RbAuF4 (I4/mcm): calculated and measured properties

### Density
| source | value | notes |
|---|---|---|
| PBE0 | 4.97 g/cm³ | calculated |
| GGA-PBE | 4.79 g/cm³ | calculated |
| r²SCAN | 5.23 g/cm³ | calculated |
| HSEsol | 5.27 g/cm³ | calculated |
| HSE | 4.97 g/cm³ | calculated |
| r²SCAN+rVV10 | 5.45 g/cm³ | calculated |
| experiment | 5.25 g/cm³ | KBrF4 type, powder, X-ray density |

### Volume
| source | value | notes |
|---|---|---|
| r²SCAN+rVV10 | 18.21 Å³/atom | calculated |
| r²SCAN | 18.96 Å³/atom | calculated |
| PBE0 | 19.94 Å³/atom | calculated |
| HSEsol | 18.81 Å³/atom | calculated |
| HSE | 19.96 Å³/atom | calculated |
| GGA-PBE | 20.73 Å³/atom | calculated |
| experiment | 18.86 Å³/atom | diffraction |